C4H3BrN2 (space group P21/c), at 4 GPa by r²SCAN+D3(BJ) → unit-cell parameter a 5.894 Å, lattice constant b 11.76 Å, cell parameter along the c axis 6.378 Å, D_calc 2.612 g cm⁻³, ⟨dNN⟩ 1.240 Å, min. N–1NN distance 1.327 Å [experiment: C4H3BrN2 (P21/c): a = 6.137 Å (single crystal, 193 K, single-crystal X-ray diffraction, on the paper's own axes)]
WTa₂S₄Se₂ (space group P-6m2), (0001) plane strained biaxially by -3% by r²SCAN+D3(BJ) → unit-cell parameter a 3.215 Å, cell parameter along the c axis 19.34 Å, D_calc 7.978 g cm⁻³, ⟨dNN⟩ 2.466 Å, min. Ta–1NN distance 2.440 Å, largest Ta–ligand distance in the first coordination shell 2.443 Å
Mg₅Y (space group Cmmm) by r2SCAN → unit-cell parameter a 4.547 Å, lattice constant b 13.39 Å, cell parameter along the c axis 4.794 Å, D_calc 2.394 g cm⁻³, ⟨dNN⟩ 3.141 Å, closest interatomic contact involving magnesium 3.016 Å
BeHg4Se3S2 (space group Imm2), at 2 GPa by r2SCAN → unit-cell parameter a 4.002 Å, lattice constant b 4.050 Å, cell parameter along the c axis 30.33 Å, D_calc 7.517 g cm⁻³, ⟨dNN⟩ 2.486 Å, min. S–1NN distance 2.222 Å
C8H12 (space group C2/c), at 6 GPa by r²SCAN+D3(BJ) → unit-cell parameter a 13.46 Å, lattice constant b 5.430 Å, cell parameter along the c axis 7.866 Å, D_calc 1.433 g cm⁻³, ⟨dNN⟩ 1.119 Å, min. C–1NN distance 1.074 Å [experiment: C8H12 (C2/c): b = 6.072 Å (103 K, diffraction, on the paper's own axes)]
HfAgZn6 (space group P4/mmm) by r2SCAN → unit-cell parameter a 4.149 Å, cell parameter along the c axis 7.142 Å, D_calc 9.166 g cm⁻³, ⟨dNN⟩ 2.718 Å
Ni₂AuIn₂ (space group P3m1) by r2SCAN → unit-cell parameter a 4.303 Å, cell parameter along the c axis 5.252 Å, D_calc 10.72 g cm⁻³, ⟨dNN⟩ 2.573 Å, min. In–1NN distance 2.520 Å, largest In–ligand distance in the first coordination shell 2.849 Å
HfPtS₄ (space group P1) by r²SCAN+D3(BJ) → unit-cell parameter a 6.841 Å, lattice constant b 6.923 Å, cell parameter along the c axis 11.06 Å, D_calc 6.708 g cm⁻³, ⟨dNN⟩ 2.424 Å, min. Hf–1NN distance 2.465 Å
silicon tetrafluoride (space group C2/c) by HSE06+D3 (remark: doubtful: two programs disagree under rVV10) → unit-cell parameter a 9.001 Å, lattice constant b 4.424 Å, cell parameter along the c axis 8.483 Å
Mo₂WCo₅Ni₄ (space group Pmm2), under an applied pressure of 2 GPa by r2SCAN → unit-cell parameter a 3.529 Å, lattice constant b 3.636 Å, cell parameter along the c axis 10.61 Å, D_calc 11.04 g cm⁻³, ⟨dNN⟩ 2.482 Å, min. Ni–1NN distance 2.482 Å
Na2H11PO8 (space group Pmn21), +3% uniaxial strain along [100] by r²SCAN+D3(BJ) → unit-cell parameter a 7.274 Å, lattice constant b 6.340 Å, cell parameter along the c axis 8.927 Å, D_calc 1.743 g cm⁻³, ⟨dNN⟩ 1.216 Å, min. H–1NN distance 0.976 Å [experiment: Na2H11PO8 (Pmn21): a = 7.17, b = 6.36, c = 9.07 Å (diffraction, on the paper's own axes)]
Nb₂Co₃Pb (space group P6₃/mmc) by PBE → unit-cell parameter a 5.108 Å, cell parameter along the c axis 7.937 Å